DFT results

1. NbMoSe3Te (P3m1): rVV10 volume 23 Å³/atom
2. Ta2Pb (I4/mmm), -1.2% biaxial strain in the (110) plane: DFT (LDA) volume 19 Å³/atom
3. L10 NiFe: DFT (PBEsol) volume 11 Å³/atom; vs lab value: volume = 11.49 Å³/atom (diffraction)
4. cubic LaPd2 (Fd-3m, cubic): SevenNet-0 (machine-learned potential) volume 20 Å³/atom